Co(H$_{2}$PO$_{2}$)Cl·H$_{2}$O [Pbca] by r2SCAN+U+rVV10 -> largest atomic moment 2.61 μB, magnetisation 0.00 T, lead of parallel spins over the best other order -3 meV per magnetic atom
Zr2NbAl [P42/mmc] by r²SCAN (remark: the magnetic order is undecided) -> largest atomic moment 0.08 μB, magnetisation 0.07 T, size of the spin polarisation at Fermi level 16 %, lead of parallel spins over the best other order 2 meV per magnetic atom
L10 CoPt by r²SCAN -> largest atomic moment 2.20 μB, magnetisation 1.07 T, size of the spin polarisation at Fermi level 59 %, lead of parallel spins over the best other order 25 meV per magnetic atom [expt.: ordered moment 1.7 μB (for Co, on a powder), net moment 1.2 μB/atom]
LiMg2CoFeS5 [P3m1] by r²SCAN -> largest atomic moment 3.37 μB, magnetisation 0.00 T, size of the spin polarisation at Fermi level 0.00 %, lead of parallel spins over the best other order -130 meV per magnetic atom
Al$_{2}$O$_{5}$W [P4/mmm] by r²SCAN -> largest atomic moment 1.07 μB, magnetisation 0.00 T, lead of parallel spins over the best other order -2 meV per magnetic atom
BIrMn [Pm] by r²SCAN -> largest atomic moment 3.61 μB, magnetisation 0.16 T, size of the spin polarisation at Fermi level 18 %, lead of parallel spins over the best other order -138 meV per magnetic atom
WMn3Al4Si4 [C2/m] by r²SCAN (remark: the magnetic order is undecided) -> largest atomic moment 0.82 μB, magnetisation 0.00 T, size of the spin polarisation at Fermi level 0.00 %
CoNi6 [P-6m2] by r²SCAN -> largest atomic moment 2.16 μB, magnetisation 0.93 T, size of the spin polarisation at Fermi level 83 %, lead of parallel spins over the best other order 20 meV per magnetic atom